Q: What does DFT (r2SCAN) give for Gd2Ni8SiGe in Immm?
A: The calculated band-gap energy is 0.00 eV.

Q: What does hybrid DFT (HSE06) give for the (100) surface of GeSiC in I-4m2 (8.3 Å film)?
A: The calculated band-gap energy is 0.00 eV.

Task: estimate the SCAN+rVV10 result for Mg2Y4MnCrB2 in I4/mmm.
Answer: calculated band-gap energy 0.00 eV

Task: estimate the N12 result for Mg₄Cu₂Zn (0001) in R3̄m, No. 166 (14.1 Å slab).
Answer: calculated band-gap energy 0.00 eV

Task: estimate the mBEEF result for Sc₂Pt₂Ga (100) in Immm, No. 71 (8.5 Å slab).
Answer: calculated band-gap energy 0.00 eV

Task: estimate the r²SCAN+D4+SOC result for In4Ga2Sb5P in C2.
Answer: calculated band-gap energy 0.00 eV

Task: estimate the hybrid DFT (HSE06) result for RhCoCuAl₃ (010) in Amm2, No. 38 (6.2 Å slab).
Answer: calculated band-gap energy 0.00 eV

Task: estimate the hybrid DFT (HSE06) result for Pd2Ni2SnGe in P-1.
Answer: calculated band-gap energy 0.00 eV

Q: What does LMBJ give for NaAgInGaTe₄ in I4̄, No. 82?
A: The calculated band-gap energy is 1.01 eV.

Task: estimate the hybrid DFT (HSE06) result for CuAlSe₂ (112̄0) in R3m, No. 160 (9.9 Å slab).
Answer: calculated band-gap energy 1.26 eV
As measured, bulk CuAlSe2 (I-42d) has a band gap of 2.7 eV.

Task: estimate the hybrid DFT (HSE06) result for Hf₄GeC₂Bi (112̄0) in P6̄m2, No. 187 (8.3 Å slab).
Answer: calculated band-gap energy 0.00 eV

Task: estimate the DFT (PBEsol) result for Ni₂AuAgSn₄ in C2/m, No. 12.
Answer: calculated band-gap energy 0.00 eV

Q: What does DD-PBE0 give for Bi₂TeSe₂ in Cm, No. 8?
A: The calculated band-gap energy is 0.43 eV.
When Bi2TeSe2 (alloy, R-3m) is measured, the band gap is 0.25 eV (ARPES at 10-80 K).

Task: estimate the DFT (r2SCAN) result for Mg₃La₃PdAu₂ (101̄0) in P6̄2m, No. 189 (13.4 Å slab).
Answer: calculated band-gap energy 0.00 eV

Q: What does GAM give for Ca₂ZrSnP₃N in Pm, No. 6?
A: The calculated band-gap energy is 0.00 eV.

Task: estimate the HSEsol result for Nb₅Mo₄ in I4/mmm, No. 139.
Answer: calculated band-gap energy 0.00 eV

Task: estimate the HSE06+D3(BJ) result for DySI in Pmmn, No. 59 (remark: not the ground state; doubtful).
Answer: calculated band-gap energy 3.25 eV

Q: What does B3LYP give for Ga₂Al₈P₄SbAs₅ in C2, No. 5?
A: The calculated band-gap energy is 2.43 eV.

Task: estimate the r²SCAN+D4 result for Ga₂Al₂P₃As (112̄0) in P3m1, No. 156 (5.8 Å slab).
Answer: calculated band-gap energy 1.40 eV

Q: What does PBEsol+DMFT give for Fe₂PdAl₂B₂ in Cmmm, No. 65?
A: The calculated band-gap energy is 0.00 eV.

Task: estimate the DFT (r2SCAN) result for LaNiAs₂ in P4/nmm, No. 129.
Answer: calculated band-gap energy 0.00 eV

Q: What does hybrid DFT (HSE06) give for AgCd₂AlTe₄ in I4̄2m, No. 121?
A: The calculated band-gap energy is 1.79 eV.

Task: estimate the hybrid DFT (HSE06) result for TaSnSe₂ (112̄0) in P6₃/mmc, No. 194 (8.5 Å slab).
Answer: calculated band-gap energy 0.00 eV

Q: What does hybrid DFT (HSE06) give for WTi₂VC₄ (112̄0) in R3m, No. 160 (7.5 Å slab)?
A: The calculated band-gap energy is 0.00 eV.